Computed values

Task: estimate the HSE06 hybrid DFT result for HgSbAs (P3m1) (remark: doubtful: it relaxed to a cell whose proportions differ from the given one's by over 8%).
Answer: volume 27.4 Å³ per atom

Task: estimate the OFR2 result for HgO (I4/mmm).
Answer: volume 14.3 Å³ per atom
Experiment gives HgO (Imm2) a volume of 16.13 Å³/atom (diffraction).

Task: estimate the r2SCAN meta-GGA result for NaCd₂AlTe₄ (I4̄2m, tetragonal).
Answer: volume 34.6 Å³ per atom

Task: estimate the DFT-LDA result for Mo2Al3 (I4/mmm) (at 3 GPa).
Answer: volume 14.5 Å³ per atom

Task: estimate the HSE06 hybrid DFT result for AcLaTl2Te3Se (C2/m) (-1% biaxial strain in the (001) plane).
Answer: volume 37.8 Å³ per atom

Task: estimate the DFT-LDA result for GeH₃Cl (Cmc2₁, orthorhombic).
Answer: volume 13.4 Å³ per atom

Q: What does r2SCAN meta-GGA give for Ca2Ge (Fm-3m)?
A: The volume is 30.8 Å³ per atom.
In experiments on Ca2Ge (P63mc), the volume is 31.39 Å³/atom (diffraction).

Task: estimate the DFT-LDA result for FeSi (Pm3̄m, cubic) ((111)-plane biaxial strain: +0.5%).
Answer: volume 10.1 Å³ per atom

Q: What does DFT (PBEsol) give for AuCu₂Sn₄ (R3̄m, rhombohedral)?
A: The volume is 20.9 Å³ per atom.

Q: What does r2SCAN+rVV10 give for ordered AlSe₀.₅S₀.₅ (R3m, rhombohedral)?
A: The volume is 23.3 Å³ per atom.

Task: estimate the MACE-MPA-0+D3(BJ) (machine-learned potential) result for Ga2Te2S3 (C2/m).
Answer: volume 26.4 Å³ per atom

Q: What does DFT (PBEsol) give for MoNbAs₃ (C2/m, monoclinic)?
A: The volume is 17.8 Å³ per atom.

Q: What does r2SCAN meta-GGA give for TaRu₃ (Pmm2, orthorhombic)?
A: The volume is 14.6 Å³ per atom.

Q: What does HSE06 hybrid DFT give for Cs₂AuBi (Cmcm, orthorhombic) ((100)-plane biaxial strain: +3%)?
A: The volume is 47.6 Å³ per atom.

Q: What does DFT (PBEsol) give for Mo₁₀CuRhAl₄ (I4̄2m, tetragonal)?
A: The volume is 14.7 Å³ per atom.

Task: estimate the r2SCAN meta-GGA result for RuNi2Pt2Pd (I-4m2) (remark: doubtful).
Answer: volume 13.5 Å³ per atom

Q: What does r2SCAN meta-GGA give for LaBiIn₂O₆ (P6̄m2, hexagonal)?
A: The volume is 15.5 Å³ per atom.

Task: estimate the DFT (PBEsol) result for post-aragonite BaCO₃.
Answer: volume 12.9 Å³ per atom
Measurements on BaCO3 (Pnma) find a volume of 15.19 Å³/atom (diffraction).

Task: estimate the PET-OMat-S+D3(BJ) (machine-learned potential) result for W3S2Se2Te2 (P3m1).
Answer: volume 21.0 Å³ per atom

Task: estimate the HSE06+D3 result for C₂N₂O₆S₂ (C2/c, monoclinic).
Answer: volume 13.2 Å³ per atom

Q: What does r2SCAN meta-GGA give for Ba₂Nb₅O₉ (P4/mmm, tetragonal)?
A: The volume is 13.4 Å³ per atom.
In experiments on it, the volume is 13.29 Å³/atom (diffraction).

Q: What does optB88-vdW give for InAlPAs (P3m1)?
A: The volume is 25.0 Å³ per atom.

Task: estimate the rVV10 result for Kr (Im-3m) (at 1.5 GPa).
Answer: volume 36.5 Å³ per atom

Task: estimate the MACE-MPA-0 (machine-learned potential) result for Ti₅Te₆Se₂ (C2/m, monoclinic).
Answer: volume 25.5 Å³ per atom

Task: estimate the HSE06+D3 result for CH₄N₂Te (Pnma, orthorhombic).
Answer: volume 14.1 Å³ per atom

Task: estimate the DFT (PBEsol) result for Fe4As3PSe4 (P-1) (P-1 order with 50% unlike pairs).
Answer: volume 15.0 Å³ per atom

Task: estimate the r2SCAN meta-GGA result for Hf₂Ag₂ZnF₁₄ (C2/m, monoclinic) (under 5 GPa pressure).
Answer: volume 12.8 Å³ per atom

Q: What does DFT (PBEsol) give for UPt₂Si₂ (I4/mmm, tetragonal)?
A: The volume is 16.5 Å³ per atom.
In the lab, UPt2Si2 (P4/nmm) shows a volume of 17.07 Å³/atom (diffraction).

Q: What does rev-vdW-DF2 give for GaAlS₃ (Cmc2₁, orthorhombic)?
A: The volume is 19.6 Å³ per atom.

Q: What does GFN1-xTB (tight binding) give for Bi₃SbTe₆ (R3̄m, rhombohedral) (R3̄m chemical order, 17% hetero-pairs)?
A: The volume is 30.1 Å³ per atom.

Task: estimate the r2SCAN meta-GGA result for AuRh₇ (Fm3̄m, cubic) (ε_[110] = -1.2%, uniaxial).
Answer: volume 14.1 Å³ per atom

Q: What does MACE-MPA-0 (machine-learned potential) give for TiCo5 (F-43m) (+2.25% biaxial strain in the (001) plane)?
A: The volume is 12.2 Å³ per atom.